Simulation summary

LaRhSi3 (I4mm) | r2SCAN | atomic volume: 18.0 Å^3/atom
TaNb2W4Al (P4/mmm), +1.2% equibiaxial strain in (110) | r2SCAN | length of lattice vector a: 4.571 Å | unit cell dimension c: 6.430 Å | crystal density: 13.96 g/cm^3 | mean nearest-neighbour distance: 2.783 Å | minimum first-shell distance around Al: 2.816 Å | d_max from Al to its first coordination shell: 2.816 Å
PtPdSi2 (Pmn21), uniaxial strain ε = +0.8% along [100] | PBEsol | length of lattice vector a: 3.567 Å | lattice parameter b: 5.537 Å | unit cell dimension c: 5.972 Å | crystal density: 10.07 g/cm^3 | mean nearest-neighbour distance: 2.423 Å | minimum first-shell distance around Pd: 2.414 Å
FeCoPtNi (Pmmm), uniaxial strain ε = -0.8% along [001] | PBEsol | magnetization M: 1.40 Bohr magnetons per atom; vs experiment: unstrained FeCoPtNi (alloy, Fm-3m): saturation moment per atom 1.452 μB (50 K, isothermal magnetization)
TaSi (Cmmm) | LAK | mean density of states in a window of roughly ±0.2 eV centred on E_F: 0.378 states/eV per atom | mean magnitude of the group velocity on the Fermi surface: 8.883 10⁵ m/s
NaLaZr2O6 (P4/mmm) | MACE-MPA-0+D3(BJ) (machine-learned potential) | lowest zone-center optical phonon frequency (negative if imaginary): -91.45 cm^-1
VWO5 (Pmn21) | PBE | heat of formation: -2.20 eV/atom
Ru5Rh (P-3m1), -2.4% equibiaxial strain in (0001) | PET-OMat-S (machine-learned potential) | E_strain: 32.17 meV/atom | mean in-plane stress σ_∥ (positive = tensile): -16.75 GPa
InGaNBi (P3m1), applied [11-20]–[1-100] shear of +3.38% | PBE | mean density of states in a window of roughly ±0.2 eV centred on E_F: 0.204 states/eV per atom | mean magnitude of the group velocity on the Fermi surface: 9.397 10⁵ m/s
LaNiCdSi (Cmmm) | SevenNet-0 (machine-learned potential) | lowest zone-center optical phonon frequency (negative if imaginary): 62.20 cm^-1
W6MoN7 (P-6m2), +1% equibiaxial strain in (11-20) | CHGNet 0.3.0 (machine-learned potential) | atomic volume: 10.4 Å^3/atom
Mn3GeC (Pm-3m) | PBEsol | atomic volume: 10.5 Å^3/atom; vs experiment: Mn3GeC (I4/mcm): volume 11.68 Å³/atom (diffraction)
CaGa2PbO6 (R-3), under 3 GPa | PBEsol | atomic volume: 13.2 Å^3/atom
GeSc2Se2Te2 (R-3m) | SevenNet-l3i5 (machine-learned potential) | heat of formation: -0.62 eV/atom
SnGeSi2O8 (P3), +0.8% equibiaxial strain in (0001) | r2SCAN | average electron effective mass: 0.64 m_e
HfTiO4 (Cmmm) | SevenNet-l3i5+D3(BJ) (machine-learned potential) | heat of formation: -3.29 eV/atom; vs experiment: HfTiO4 (orthorhombic alpha-PbO2 type, disordered, Pbcn): formation enthalpy -3.513 eV/atom (powder, 298 K, oxide-melt solution calorimetry with tabulated oxide enthalpies)
zinc-blende GaAs (F-43m), -1% biaxial strain in the (001) plane | MACE-MPA-0 (machine-learned potential) | E_strain: 1.313 meV/atom | mean in-plane stress σ_∥ (positive = tensile): -0.897 GPa
Hf2Ti3N5 (R-3m), +2% biaxial strain in the (0001) plane | PBE | lattice strain perpendicular to the (0001) planes: -1.432 %
1T-PtSe2 | PBE+D3(BJ) | atomic volume: 19.8 Å^3/atom; vs experiment: volume 20.18 Å³/atom (diffraction)
Al2AsSb (C222), -3% uniaxial strain along [100] | PBEsol | atomic volume: 25.7 Å^3/atom
MgCdSe2 (P3m1) | PBE (remark: doubtful) | low-frequency dielectric constant: 9.0
LiPdAl2 (Fm-3m), under 5 GPa | r2SCAN | atomic volume: 13.4 Å^3/atom; vs experiment: LiPdAl2 (Fm-3m) at ambient pressure: volume 13.81 Å³/atom (diffraction)
SnBe4SSe4 (Imm2) | PET-MAD-S 1.6 (machine-learned potential) | atomic volume: 19.5 Å^3/atom
alpha-quartz SiO2 (P3121) | SevenNet-0 (machine-learned potential) | heat of formation: -2.84 eV/atom; vs experiment: formation enthalpy -910.9 kJ/mol (298 K, Kubaschewski thermochemical tables)